## diindium pentatelluride (space group #12), start: r²SCAN
G0W0@r2SCAN results
smallest direct quasiparticle gap from G0W0 on top of r2SCAN: 1.64 eV
energy of the minimum direct gap above Eg in r²SCAN-based G₀W₀: 0.46 eV

## TlDyS2 (space group R-3m), (10-14) surface
band alignment in G0W0 (on r2SCAN's bands) results
remark: 4f levels left out
G0W0 ionization potential: 5.15 eV
G0W0 electron affinity: 2.59 eV

## Ca3Sn2O7 (space group #36)
r2SCAN+rVV10 results
formation energy: -2.7 eV/atom

## La2Si3O9 (space group P63/m)
HSE06 (on a learned potential's structures, which DFT didn't relax again where its forces were small, with any size correction from that potential's own relaxations, and in HSE06's lattice) results
HSE06 migration barrier of interstitial Cu along the lowest-energy path: 0.868 eV

## ScNbP (space group Pnma), (001) surface
DFT (LDA) results
electron work function: 3.8 eV

## CePt2Be2N (space group #139), neutral N monovacancy, nitrogen-rich environment
DFT-PBEsol results
energy of formation: 2.6 eV

## Ti3InC2 (space group P63/mmc)
DFT (r2SCAN) results
shear modulus G: 122 GPa
E-modulus: 292 GPa

## Ba2La2O5 (space group #12)
r2SCAN (on a learned potential's structures, which DFT didn't relax again where its forces were small, with any size correction from that potential's own relaxations) results
oxygen vacancy migration energy for three-dimensional diffusion: 1.56 eV

## Bi3ScO6 (space group #206)
DFT (r2SCAN) results
calculated Eg (direct): 2.56 eV

## Nb3Ga (space group #86)
DFT-PBEsol results
crystal density: 8.43 g cm⁻³
formation energy with respect to competing phases: 93 meV atom⁻¹
density of states at the Fermi level: 0.90 per eV per atom

## Ti3S(130) (space group #63)
DFT (r2SCAN) results
surface energy σ: 1.8 J/m²

## titanium disulfide (space group #160)
r2SCAN+rVV10 results
formation energy: -1.4 eV/atom
experimental value: TiS2 (P-3m1): formation enthalpy = -426.9 kJ/mol (powder, combustion calorimetry)

## Ag8Hg3Ge4WO16 (space group P1), (1-10) surface
DFT (r2SCAN) results
remark: perhaps lowered by a distortion
surface energy σ: 0.2 J/m²

## Ra3Nb4O13 (space group #15)
DFT (r2SCAN) results
magnetic moment: 0.0 Bohr magnetons per atom

## α-strontium metasilicate (space group #15)
DFT (r2SCAN) results
elongation of the equilibrium crystal habit: 1.438
flatness of the crystal's equilibrium form: 1.13
percentage of total facet area from the dominant form in the equilibrium morphology: 27 %
mean specific surface energy of the Wulff polyhedron: 0.85 J/m²
nanoparticle formation energy (size 5 nm): -3.163 eV/atom

## Ca3GeN3 (space group #148)
DFT (r2SCAN) results
splitting between the lowest and next conduction bands at the conduction band minimum: 2.29 eV
minimum energy spacing between the highest and second-highest valence bands near the band edge: 0.90 eV
effective hole mass mh* along the direction of smallest mass: 0.70 m0
highest hole effective mass in any crystal direction: 3.35 m0
abs(Ev↑ − Ev↓): 0.00 eV
separation ΔE between the top valence band and the next lower band at the hole band edge: 1.09 eV